Au4Ga3Bi3 (P3m1, trigonal) (-0.5% biaxial strain in the (0001) plane) was studied in r2SCAN+SOC, where its electronic density of states near the Fermi level (within about 0.2 eV) equals 0.399 states/eV per atom.
ordered Cd0.2Mg0.8S0.4Se0.6 (Imm2, orthorhombic) was studied in r2SCAN+rVV10, where its calculated bandgap equals 2.71 eV.
CdTiWO6 (P-31c, trigonal) was studied in PET-MAD-S 1.6 (machine-learned potential), where its modulus of rigidity (Hill average) equals 53.47 GPa, its VRH-averaged elastic modulus E equals 141.5 GPa, its single-crystal elastic constant C11 equals 290.2 GPa, its single-crystal elastic constant C12 equals 152.1 GPa, its single-crystal elastic constant C13 equals 79.40 GPa and its single-crystal elastic constant C33 equals 133.5 GPa.
Within MACE-MPA-0 (machine-learned potential), CoRuP2 (P21/m, monoclinic) is found to have a formation enthalpy of -0.54 eV per atom.
Within DFT (r2SCAN), Pd2MnGa (Fm-3m, cubic) (on the lattice of Co2MnGa) is found to have a highest spin moment of any atom of 3.702 μB.
ordered PtSSe0.5Te0.5 (P21/m, monoclinic) (at 2 GPa) was studied in r2SCAN+D3(BJ), where its electronic density of states near the Fermi level (within about 0.4 eV) equals 0.242 states/eV per atom.
Within HSE06+D3, HfS3 (P21/m, monoclinic) (+3% uniaxial strain along [100], other dimensions held) is found to have a calculated smallest direct gap of 1.956 eV, a directional harmonic mean hole mass ⟨1/mh*⟩⁻¹ of 0.688 m_0, an E_strain of 5.514 meV per atom and a σ (uniaxial, tension positive) of 2.857 GPa. Experimentally, HfS3 (monoclinic ZrSe3-type, P21/m) has a smallest direct gap of 2.3 eV (nanostructure, UV-vis-NIR absorption).
TeO3 (P6322, hexagonal) was studied in r2SCAN50, where its calculated bandgap equals 5.04 eV. In the lab, TeO3 (VF3-type rhombohedral (phase I, beta-TeO3), R-3c) shows a band gap of 3.25 eV (powder).